Simulation summary

HSE06 run on Y4TaN5 (space group I4), (110) surface, 21.1 Å film finished: theoretical band gap = 0.0 eV
HSE06 run on Cd3Mg2SSeTe3 (space group C2221) finished: theoretical band gap = 2.0 eV
PBEsol run on MoNb8V2 (space group C2/m), (001) face, thickness t = 10.6 Å finished: theoretical band gap = 0.0 eV
HISS run on Al8Ru, (100)-cut slab, parent-cubic {110} orientation, thickness of about 13 Å, with replacement of the outermost aluminum by cobalt finished: theoretical band gap = 0.0 eV
vdW-DF-cx run on Ni2PdSi4 (space group R-3m), (10-11) face, thickness t = 12.6 Å finished: theoretical band gap = 0.0 eV
HSE06 run on Cu2Hf3PtZn3 (space group P-62m), (10-10) face, thickness t = 11.8 Å finished: theoretical band gap = 0.0 eV
EV93 run on Mg2PbSe2Te (space group Cmc21) finished: theoretical band gap = 2.1 eV
PBEsol+DMFT run on C3Hf3MoN (space group Amm2) finished: theoretical band gap = 0.0 eV
HSE06 run on Al4Mg5Zn4 (space group I4/m) finished: theoretical band gap = 0.0 eV
HSE06 run on CsHg2InSe4 (space group I222), (100) face, thickness t = 13.7 Å finished: theoretical band gap = 2.6 eV
r²SCAN+rVV10 run on C4Mo2SiZr (space group P3m1) finished: theoretical band gap = 0.0 eV
HSE06+D3 run on Hf2S3Se (space group Pm), 2D slab, layer count 1 finished: theoretical band gap = 1.7 eV
HSE06 run on AgAu3Sc2 (space group P4mm), (110) face, thickness t = 5.0 Å finished: theoretical band gap = 0.0 eV
HSE06 run on NiSc3Zn2 (space group P2/m) finished: theoretical band gap = 0.0 eV
HSE06 run on delafossite CuGaO2 (space group R-3m), (10-10) surface, 6.0 Å film finished: theoretical band gap = 0.0 eV; vs observed: bulk CuGaO2 (R-3m): band gap = 2.55 eV (powder, optical absorption)
HISS run on RuSn8 (space group P-62m) finished: theoretical band gap = 0.0 eV
r²SCAN+rVV10 run on scheelite-type O4VY (space group I41/a), (101) face, thickness t = 13.7 Å finished: theoretical band gap = 3.3 eV; vs observed: bulk O4VY (zircon, I41/amd): band gap = 3.8 eV (single crystal, optical absorption and reflectance)
HSE06 run on β-quartz O2Si finished: theoretical band gap = 7.5 eV; vs observed: O2Si (amorphous): band gap = 8.8 eV (photoconductivity threshold taken as the gap)
SCAN+rVV10 run on B4HfTi (space group I-4m2) finished: theoretical band gap = 0.0 eV
WC run on MoNb5 (space group C2/m) finished: theoretical band gap = 0.0 eV
HSE06 run on CuPd3Zn (space group Cmcm), (001) face, thickness t = 4.0 Å finished: theoretical band gap = 0.0 eV
HISS run on O3SnSr (space group Cmcm), (110) face, thickness t = 6.1 Å finished: theoretical band gap = 4.2 eV; vs observed: bulk O3SnSr (Pnma): band gap = 4.1 eV
HSE06 run on IrTaZn2 (space group F-43m) finished: theoretical band gap = 0.5 eV
HSE06 run on O4VW (space group I41md) finished: theoretical band gap = 0.0 eV